Q: What does HSE12s give for wurtzite ZnO (P63mc)?
A: The cell volume per atom is 11.8 Å³ per atom.
When it is measured, the volume is 11.80 Å³/atom (diffraction).

Q: What does r²SCAN give for CoIr3Sb4Se4 (R3) (remark: without LO-TO splitting)?
A: The top zone-centre optical mode is 257 cm⁻¹.

Task: estimate the r²SCAN result for monoclinic Ba2BiTaO6 (ε_[001] = +2%, uniaxial).
Answer: cell volume per atom 15.9 Å³ per atom

Task: estimate the PBEsol result for CsBe4P3 (P4/mmm) (+1% uniaxial strain along [100]).
Answer: lowest zone-centre optic mode frequency (negative when imaginary) 72.45 cm⁻¹

Task: estimate the PET-OMat-S+D3(BJ) (machine-learned potential) result for RbMg4P2As (P4/mmm) (ε_[100] = +3.6%, uniaxial).
Answer: cell volume per atom 24.5 Å³ per atom

Q: What does r²SCAN give for Ti3MoN2 (Imma)?
A: The heat of formation is -1.20 eV atom⁻¹.

Q: What does PBEsol give for Ti6Zn2As (P-62m)?
A: The incompressibility is 132 GPa.

Q: What does HISS give for dolomite CaMgC2O6 (R-3)?
A: The calculated minimum direct energy gap is 8.893 eV.

Q: What does PBEsol give for RuRh4Al5 (P4/m)?
A: The N(E) within ~0.2 eV of E_F is 0.159 states/eV per atom, the modulus of rigidity (Hill average) is 123.6 GPa, the polycrystalline Young's modulus (Hill) is 311.2 GPa, the c11 is 381.4 GPa, the c12 is 130.0 GPa and the c13 is 134.7 GPa.

Task: estimate the vdW-DF3-opt2 result for CaScCu2Ga2 (P-3m1).
Answer: N(E) within ~0.2 eV of E_F 0.477 states/eV per atom

Q: What does r²SCAN give for Cs2OsO2F4 (C2/m) (+1.2% uniaxial strain along [001])?
A: The static relative permittivity is 7.4.

Task: estimate the HSE06 result for AgZnSO4F (C2/c) (in the NaZnSO4F lattice).
Answer: calculated band-gap energy 4.67 eV